We ran DFT-LDA on ordered InAs0.5P0.5 (P4/mmm) (shear strain of +1.5% between the [001] and [110] directions) and found that its density of states within about 0.2 eV of the Fermi level is 0.595 states/eV per atom. We ran GGA-PBEsol on Be2CuAlTe4 (I-42m) and found that its elastic Debye temperature is 280.6 K. We ran M11-L on L12 Pt3Ag (Pm-3m) (+2.25% uniaxial strain along [111]) and found that its mean Fermi velocity is 4.440 10⁵ m/s. We ran HSE on RuAl2 (Fm-3m) (on the lattice of PtAl2) and found that its computed band gap is 0.00 eV. Experiment gives unstrained RuAl2 (Fddd) a band gap of 0.3 eV (polycrystal, 95% dense, Arrhenius fit of resistivity above 500 K). We ran r²SCAN on ordered ZnGa1.5Al0.5O4 (R-3m) and found that its lattice constant a is 5.874 Å, its lattice constant c is 14.27 Å, its density is 5.785 g/cm³ and its mean distance to the nearest neighbour is 1.948 Å. When ordered PtSi0.25Ge0.75 (Pm) is calculated with revTPSS (remark: doubtful: it includes the strain energy of another functional's geometry), the energy of formation is -0.55 eV per atom. When TiMo8 (I4/mmm) is calculated with HSE, the energy of formation is -0.08 eV per atom. We ran r2SCAN+D3(BJ) on GaNbF8 (Cmmm) and found that its energy of formation is -3.06 eV per atom. When Zr3Si3N8 (R3) is calculated with AM05 (remark: doubtful: it includes the strain energy of another functional's geometry), the energy of formation is -1.11 eV per atom. When PbZn5S4Se2 (P3m1) is calculated with GGA-PBEsol (remark: doubtful: the gap is so narrow that the bands may be crossed or inverted), the computed smallest direct gap is 1.118 eV. When Co2PtNi8 (C2/m) is calculated with GGA-PBEsol, the energy of formation is -0.03 eV per atom. We ran PET-OMAD-S+D3(BJ) (machine-learned potential) on ZrMo2O8 (P-3m1) and found that its volume is 15.8 Å³ per atom. In experiments on ZrMo2O8 (C2/c), the volume is 13.00 Å³/atom (diffraction). We ran GGA-PBEsol on Rb3RhH6 (Fm-3m) (at 1.5 gigapascals) and found that its computed band gap is 3.11 eV. When HfFeRhAl (F-43m) is calculated with SCAN, the volume is 14.2 Å³ per atom. When TiMoCo3Pt3 (P-4m2) is calculated with GGA-PBEsol, the lattice constant a is 3.737 Å, the lattice constant c is 7.585 Å, the density is 14.20 g/cm³, the mean distance to the nearest neighbour is 2.615 Å, the shortest distance from Pt to its first shell of neighbours is 2.601 Å and the longest distance from Pt to its first shell of neighbours is 2.725 Å. We ran GGA-PBEsol on D019 Ti3Al ((11-20) biaxial strain, ε = +1%) and found that its volume is 16.3 Å³ per atom. In the lab, unstrained Ti3Al (P63/mmc) shows a volume of 16.72 Å³/atom (300 K, diffraction). We ran rev-vdW-DF2 on TiGe (P4/mmm) (remark: doubtful: the cell is unstable against strain in DFT) and found that its elastic constant C11 is 187.0 GPa, its elastic constant C12 is 63.11 GPa, its elastic constant C13 is 85.13 GPa, its elastic constant C33 is 200.5 GPa and its elastic constant C44 is 23.23 GPa. When Pt3Ni2CuAl6 (Cmmm) is calculated with GGA-PBEsol, the density of states within about 0.4 eV of the Fermi level is 0.351 states/eV per atom. We ran HSE06+D3 on InGaAlTe3 (Cm) (+2.4% biaxial strain in the (001) plane) and found that its lattice constant a is 18.57 Å, its lattice constant b is 4.258 Å, its lattice constant c is 10.87 Å, its density is 4.793 g/cm³, its mean distance to the nearest neighbour is 2.631 Å and its shortest distance from Te to its first shell of neighbours is 2.632 Å. We ran BEEF-vdW on FeCo2Ge4 (C2/m) ((001) biaxial strain, ε = +1.6%) and found that its net moment is 0.13 μB per atom. When In7NAs6 (R3m) (+0.8% biaxial strain in the (0001) plane) is calculated with GGA-PBEsol, the computed band gap is 0.00 eV. When Cd6TiO8 (Fm-3m) (at 2 GPa) is calculated with PET-MAD-S 1.6 (machine-learned potential), the volume is 13.1 Å³ per atom. We ran r2SCAN+D3(BJ) on CaCuO2 (Cmmm) and found that its computed band gap is 0.00 eV. As measured, CaCuO2 (P4/mmm) has a band gap of 1.5 eV. We ran PET-OMat-S (machine-learned potential) on CaNiSi2 (R-3m) and found that its elastic Debye temperature is 414.1 K. When TaNi2 (Fd-3m) is calculated with EAM (force field), the longitudinal speed of sound in a polycrystal is 4.513 km/s, the transverse speed of sound in a polycrystal is 2.326 km/s and the elastic Debye temperature is 332.9 K. When PbFe2Cl6 (P-31m) is calculated with MACE-MPA-0 (machine-learned potential), the energy of formation is -0.97 eV per atom. We ran r²SCAN on Be4RuGe (F-43m) and found that its energy of formation is -0.23 eV per atom. We ran PET-OMat-S (machine-learned potential) on ordered Hg0.75Zn0.25Se0.5Te0.5 (R3m) and found that its energy of formation is -0.24 eV per atom. We ran r2SCAN+D3(BJ)-ATM on Cs2CaZn2S4 (C2/m) (+1% uniaxial strain along [010]) (remark: doubtful) and found that its hole mass (harmonic mean over directions) is 0.896 m_e. When Rb2CoF4 (I4/mmm) (+1% uniaxial strain parallel to [110]) is calculated with HSE, the net moment is 0.43 μB per atom. When Rb2MnBr4 (I4/mmm) is calculated with DD-RSH-CAM (remark: not the ground state), the computed band gap is 5.31 eV. When Cu2ZnTiS2Se2 (Fmm2) is calculated with r²SCAN, the density is 4.726 g/cm³, the mean distance to the nearest neighbour is 2.320 Å, the lattice constant a is 7.745 Å, the lattice constant b is 7.768 Å, the lattice constant c is 10.80 Å and the mean distance from the Ti site to its 4 nearest neighbours is 2.359 Å.